{"compound": "monoclinic InNa₂K₃O₄", "space_group": "P2₁/c", "method": "DFT-r2SCAN", "crystallographic density Dx [g/cc]": 3.14, "formation energy with respect to competing phases [meV/atom]": 21, "cohesive energy Ec [eV per atom]": 3.35}
{"compound": "PbBr2", "space_group": "Fm-3m", "measured": "PbBr2 (Pnma): volume 30.34 Å³/atom (diffraction)", "method": "DFT-r2SCAN", "cell volume per atom [Å³/atom]": 33.4}
{"compound": "hexagonal SnY₂C", "space_group": "P6₃/mmc", "method": "r2SCAN+rVV10, from the optical spectrum", "Drude plasma frequency [eV]": 4.36}
{"compound": "tetragonal YCaSe₄", "space_group": "P4mm", "method": "optB86b-vdW", "crystallographic density Dx [g/cc]": 5.33, "formation energy with respect to competing phases [meV/atom]": 66, "DOS at the Fermi level [per eV per atom]": 0.38}
{"compound": "rhombohedral PoSe₂", "space_group": "R-3m", "method": "r2SCAN+rVV10", "cell volume per atom [Å³/atom]": 29.8}
{"compound": "cubic Li₃Ge", "space_group": "Fm-3m", "system": "wavelength: 555, thickness: 10", "method": "DFT-PBEsol", "difference in reflectivity between polarization directions at a wavelength of 555 nm [points]": 0}
{"compound": "cubic TlBH₄ (thallium(I) borohydride)", "space_group": "F-43m", "method": "DFT-HSE06", "calculated energy band gap [eV]": 4.83}
{"compound": "rhombohedral Bi₂Cd₄RbAs", "space_group": "R-3m", "method": "r2SCAN+rVV10", "formation energy [eV per atom]": -0.17}
{"compound": "tetragonal ScAuCs₂I₆", "space_group": "P4/mmm", "method": "rev-vdW-DF2", "formation energy [eV per atom]": -1.10}
{"compound": "trigonal CaLi₂S₂", "space_group": "P-3m1", "method": "r2SCAN+rVV10", "electron effective mass for density of states calculations [m_0]": 3.49, "m*e along the lightest axis [m_0]": 0.51, "electron effective mass in the heaviest direction [m_0]": 3.65, "energy separation to the next conduction band at the CBM [eV]": 2.03, "DOS effective mass md* for holes [m_0]": 1.97, "mh* along the lightest direction [m_0]": 0.89}
{"compound": "HgBr", "space_group": "I4/mmm", "measured": "density 7.51 g/cm³", "method": "r2SCAN+rVV10", "crystallographic density Dx [g/cc]": 7.80, "cohesive energy Ec [eV per atom]": 1.60}
{"compound": "tetragonal BaHI (barium hydride iodide)", "space_group": "P4/nmm", "system": "carriers: electrons", "method": "derived from a calculation of masses (PBEsol's bands fitted to HSE06's, without spin-orbit coupling)", "HSE06 limited electron DOS mass [m_0]": 0.49}
{"compound": "NeCs2PdBr6", "space_group": "Fm-3m", "method": "r2SCAN+rVV10", "calculated energy band gap [eV]": 1.10}
{"compound": "tetragonal SnMgBaS₄", "space_group": "I-4", "method": "vdW-DF-cx", "crystallographic density Dx [g/cc]": 3.58}
{"compound": "cubic GaLiK₂F₆", "space_group": "Fm-3m", "method": "DFT-r2SCAN", "remark": "without LO-TO splitting", "highest Γ-point phonon frequency [1/cm]": 542}
{"compound": "BaI2", "space_group": "Fm-3m", "method": "DFT-r2SCAN", "electronic dielectric permittivity εel (r2SCAN meta-GGA)": 3.60}